| compound | space group | case | experimental value | theory | result |
|---|---|---|---|---|---|
| B₆Ba₂O₁₂Zn | #2 | - | volume 12.31 Å³/atom (diffraction) | DFT (r2SCAN) | mean atomic volume 12.4 Å3/atom |
| BiO₁₉Ta₇ | #188 | H in an interstitial position, in the growth regime where the defect forms most readily | - | r2SCAN with HSE06 band edges | E_form at the VBM (q = +1) -2.11 eV; E_form at the VBM (q = -1) 5.17 eV |